Calculated properties

Formula & Space group & System & experiment & Theory & Remark & Result \\
\hline
C5H5NTe3 & P-1 & - & - & DFT (LDA) & doubtful: the gap is so narrow that the bands may be inverted & hole effective mass m_h* harmonically averaged over directions 0.981 m0 \\
LuTaSe4 & P2/c & +3.6% shear strain between [001] and [010] & - & DFT-PBEsol & - & hole effective mass m_h* harmonically averaged over directions 0.309 m0; strain energy per atom 1.900 meV atom⁻¹; τ 0.757 GPa \\
delafossite CuAlO2 & R-3m & +2% [0001] uniaxial strain & unstrained CuAlO2 (delafossite 3R, R-3m): hole mass 0.6 m_e (single crystal, in the basal plane, 300 K, ARPES) & LAK & doubtful & hole effective mass m_h* harmonically averaged over directions 2.153 m0 \\
Fe6GaTl & P4/mmm & - & - & DFT (LDA) & - & mean density of states in a window of roughly ±0.2 eV centred on E_F 0.563 states/eV per atom; electron spin polarization in an energy window around E_F -14.67 %; largest local magnetic moment (spin contribution) 2.387 Bohr magnetons; magnetocrystalline anisotropy energy (MAE, easy axis positive) 0.049 meV atom⁻¹; K_MCA (> 0 for an easy axis) 0.651 MJ/m³; atomic orbital magnetic moment (most magnetic element) 0.071 Bohr magnetons \\
VOCl & - & free-standing 2D crystal, biaxially strained in plane by +1.2% & - & DFT-HSE06 & doubtful: this k-mesh is coarse for a metal & conduction band minimum below the vacuum level 4.8 eV \\
PbSn2Se3 & Immm & - & - & DFT (LDA) & - & atomic volume 26 Å3/atom \\
Sc5Sb4Se & I4/m & - & - & DFT-HSE06 & - & atomic volume 24 Å3/atom \\
FeSi-type RhSn & - & at 1.5 GPa & - & PBEsol+DMFT & - & long-time d-shell moment in the paramagnet (maximum over sites) 0.036 Bohr magnetons; largest unscreened (instantaneous) d-shell local moment 1.141 Bohr magnetons; quasiparticle mass enhancement 1.096 \\
C6H12Se2 & P-1 & at 1 GPa & - & HSE06+D3 & - & length of lattice vector a 4.354 Å; lattice parameter b 9.325 Å; c 10.73 Å; ρ_calc 2.055 g/cm3; ⟨d_NN⟩ 1.184 Å; minimum first-shell distance around C 1.088 Å \\
Gd3S2F4 & I4/mmm & +1.5% uniaxial strain along [001] & - & PET-OMat-S (machine-learned potential) & - & atomic volume 17 Å3/atom \\
Ge3Ga2Se3Te3 & R3m & - & - & DFT (LDA) & doubtful: it includes the strain energy of another functional's geometry & enthalpy of formation -0.2 eV per atom \\
AgCu6 & R-3m & - & - & DFT (LDA) & - & enthalpy of formation 0.1 eV per atom \\
GaAlAs2 & P3m1 & - & - & RPA@r2SCAN & - & enthalpy of formation -0.5 eV per atom \\
V3CdN2 & P6_3/mmc & - & - & SevenNet-0 (machine-learned potential) & - & bulk elastic modulus 132 GPa \\
Ga4P3Bi & I-42m & - & - & PET-OMat-S (machine-learned potential) & - & C44 51.43 GPa; polycrystalline Poisson's ratio ν (Hill average) 0.227; aggregate compressional wave velocity V_P 4.703 km s⁻¹; aggregate shear-wave velocity V_S 2.794 km s⁻¹; Debye temperature from elastic constants 321.5 K \\
Hf6HgBi2 & P-62m & - & - & SevenNet-l3i5 (machine-learned potential) & doubtful: it relaxed to a cell whose proportions differ from the given one's by over 8% & C44 42.52 GPa; polycrystalline Poisson's ratio ν (Hill average) 0.398; aggregate compressional wave velocity V_P 3.300 km s⁻¹; aggregate shear-wave velocity V_S 1.359 km s⁻¹; Debye temperature from elastic constants 161.5 K \\